PET-OMat-S+D3(BJ) (machine-learned potential) run on rock salt RbBr (remark: without LO-TO splitting) finished: ω_max(Γ) = 87 cm-1 [experimental value: RbBr (Fm-3m): highest zone-centre phonon = 88 cm⁻¹ (film, far-infrared transmission)]
DFT-LDA run on RuNiSi4 (P4/mmm) (remark: without LO-TO splitting) finished: ω_max(Γ) = 408 cm-1
GGA-PBE run on Te-I, -2% biaxial strain in the (0001) plane (remark: without LO-TO splitting) finished: ω_max(Γ) = 126 cm-1 [experimental value: unstrained Te (crystalline tellurium (helical chains), P3121): highest zone-centre phonon = 144 cm⁻¹ (Raman spectroscopy)]
DFT-LDA run on AlPS4 (P-42c), +3% biaxial strain in the (001) plane (remark: without LO-TO splitting) finished: ω_max(Γ) = 568 cm-1
MACE-MPA-0 (machine-learned potential) run on Al4Sb3As (P-43m) (remark: without LO-TO splitting) finished: ω_max(Γ) = 302 cm-1
r2SCAN meta-GGA run on fluorite-type CoSi2, -0.8% biaxial strain in the (001) plane (remark: without LO-TO splitting) finished: ω_max(Γ) = 352 cm-1
PET-OMat-S (machine-learned potential) run on PbGe9 (Imm2) (remark: without LO-TO splitting) finished: ω_max(Γ) = 266 cm-1
WC run on Pb2SSe (P4/mmm), +2% uniaxial strain along [001] (remark: without LO-TO splitting) finished: ω_max(Γ) = 100 cm-1